Calculated properties

Formula, Symmetry, System, Theory, Remark, Highest Γ-point phonon frequency [1/cm], observed
Re2SSe3, P-3m1, -, PBE+D3(BJ), without LO-TO splitting, 360, -
Mn2OSe, R-3m, -, PET-OMat-S (machine-learned potential), without LO-TO splitting, 288, -
high quartz (silicon dioxide), -, -, rigid-ion Morse (force field), without LO-TO splitting, 1077, SiO2 (P42/mnm): highest zone-centre phonon 966.2 cm⁻¹ (Raman)
HfRuSi, F-43m, on the lattice of HfCoSi, PBEsol, without LO-TO splitting, 318, -
vacancy-ordered double perovskite cesium hexaiodostannate, -, "+2% uniaxial strain along [001], other dimensions held", PET-OMAD-S+D3(BJ) (machine-learned potential), without LO-TO splitting, 165, -
BP (boron phosphide), P-6m2, -, LDA, without LO-TO splitting, 996, "BP (zinc blende, F-43m): highest zone-centre phonon 794 cm⁻¹ (300 K, Raman scattering)"
CdZnGa4O8, F-43m, at 5 GPa, PBEsol, without LO-TO splitting, 764, -
Ti7NiSi8, Cm, -, MACE-MPA-0 (machine-learned potential), without LO-TO splitting, 414, -
SnSi3CGe3, Cm, -, GFN1-xTB (tight binding), without LO-TO splitting, 655, -
HfTaVC3, C2/c, -, PET-MAD-S 1.6 (machine-learned potential), without LO-TO splitting, 717, -
β-potassium bismuth sulfide, -, -, PBE, without LO-TO splitting, 244, -
ZnSnAs2 (zinc tin arsenide), P-4m2, -, PBE, without LO-TO splitting, 222, -
Ga2AlN2Sb, P3m1, -, PBEsol, without LO-TO splitting, 693, -
NiCu2Zn, P4/mmm, +1.5% uniaxial strain along [001], PBE, without LO-TO splitting, 244, -
V2Te3, R-3, -, MACE-MPA-0 (machine-learned potential), without LO-TO splitting, 183, -
tetragonal yttrium oxychloride, -, -, r2SCAN, without LO-TO splitting, 524, -
YLuAl2O6, P-3m1, "-3.6% biaxial strain in the (0001) plane, other dimensions held", MACE-MPA-0 (machine-learned potential), without LO-TO splitting, 864, -
MgZn4S5, R3m, "+3% biaxial strain in the (0001) plane, other dimensions held", r2SCAN, without LO-TO splitting, 373, -
PbSi9, R3m, -, PET-OMat-S (machine-learned potential), without LO-TO splitting, 490, -
GeSi3C4, P3m1, "+1.5% biaxial strain in the (0001) plane, other dimensions held", PBEsol, without LO-TO splitting, 876, -
hexagonal gallium(III) phosphide, -, -2% biaxial strain in the (10-10) plane, LDA, without LO-TO splitting, 397, "unstrained GaP (zincblende, F-43m): highest zone-centre phonon 365 cm⁻¹ (quoted experimental phonon frequency)"
HfTiTe4, Cmmm, -, MACE-MPA-0 (machine-learned potential), without LO-TO splitting, 201, -
rock-salt vanadium monocarbide, Fm-3m, +1% biaxial strain in the (001) plane, PET-OMat-S (machine-learned potential), without LO-TO splitting, 571, -
MgTe3, P-421m, "-3% biaxial strain in the (001) plane, other dimensions held", PET-MAD-S 1.6 (machine-learned potential), without LO-TO splitting, 277, -
CuInAsCl, I212121, -, PET-MAD-S 1.6 (machine-learned potential), without LO-TO splitting, 263, -
MoSSe, P-6m2, +1.5% biaxial strain in the (0001) plane, PBE+D3(BJ), without LO-TO splitting, 448, "MoSSe (Janus 2H-type monolayer, P3m1): highest zone-centre phonon 441 cm⁻¹ (monolayer, 298 K, Raman)"
HfTiS4, P2/m, -, rev-vdW-DF2, without LO-TO splitting, 342, -
NbMoN2, P-3m1, -, PBE, without LO-TO splitting, 581, -
VFeSi, F-43m, -, PET-OMat-S (machine-learned potential), without LO-TO splitting, 333, -
Hg2PCl, R3m, -, SevenNet-l3i5 (machine-learned potential), without LO-TO splitting, 281, -
TaMoSe4, -, "sheet, +3% uniaxial strain in its plane, at right angles to a shortest lattice vector, other dimensions held", PET-MAD-S 1.6 (machine-learned potential), without LO-TO splitting, 310, -
RuCuAl2, P4/mmm, -, SevenNet-0 (machine-learned potential), without LO-TO splitting, 343, -